[PBE] Ga3PAs2 (#156), germanium replacing phosphorus (GeP), +0.5% (0001) biaxial strain ({111} of the parent cubic lattice), 1 out of 4 replaced: calculated maximum bandgap in the neighbourhood of the Fermi energy = 0.403 eV, calculated energy gap between occupied and unoccupied states = 0.000 eV
[PBEsol] FeSi-type PtAl: heat of formation = -1.06 eV atom⁻¹; vs expt.: formation enthalpy = -199.9 kJ/mol (quoted from the de Boer and Pretorius compilations)
[r2SCAN] Ta5NbN6 (#6), antimony replacing tantalum (SbTa) (site 1 of 5), 1 of 10 replaced: density of states N(E) averaged over approximately EF ± 0.4 eV = 0.145 states/eV per atom
[PET-OMat-S (machine-learned potential)] Ca3Ag3As2P (P-62c): heat of formation = -0.77 eV atom⁻¹
[TPSS] Ni2Al5 (#166), germanium replacing aluminum (GeAl) (site 2 of 3), 1 of 20 replaced: density of states N(E) averaged over approximately EF ± 0.4 eV = 0.394 states/eV per atom
[PBEsol] CeRuPO (P4/nmm), (100) surface, 4.0 Å film: magnetic moment per atom = 0.11 μB per atom
[SCAN] B1 PbSe: mean atomic volume = 29.1 Å³ per atom; vs expt.: volume = 28.45 Å³/atom (120 K, diffraction)
[MACE-MPA-0 (machine-learned potential)] ordered Ba0.5Sr0.25Ca0.25TiO3 (#139): highest phonon frequency at q = 0 for the cell used in the calculation = 789.1 cm^-1
[PBE] ordered Sc0.5Al0.5Hf2N (#187): density of states N(E) averaged over approximately EF ± 0.4 eV = 0.620 states/eV per atom
[LDA] orthorhombic NiGe (Pnma), (010) surface, 8.6 Å film: density of states N(E) averaged over approximately EF ± 0.2 eV = 0.512 states/eV per atom
[r2SCAN+rVV10] wollastonite (CaSiO3) (#2), boron replacing silicon (BSi) (site 2 of 3), 1 of 6 replaced (remark: doubtful: it includes the strain energy of another functional's geometry): substitution energy E_sub = 4.03 eV
[r2SCAN] Ti2NbN3 (Immm), (001) surface, 9.1 Å film: density of states N(E) averaged over approximately EF ± 0.2 eV = 0.411 states/eV per atom